According to revPBE, ZrO2 (Pbcn) has a calculated minimum direct energy gap of 3.890 eV. In experiments on ZrO2 (monoclinic, P21/c), the smallest direct gap is 5.3 eV (electron energy loss spectroscopy).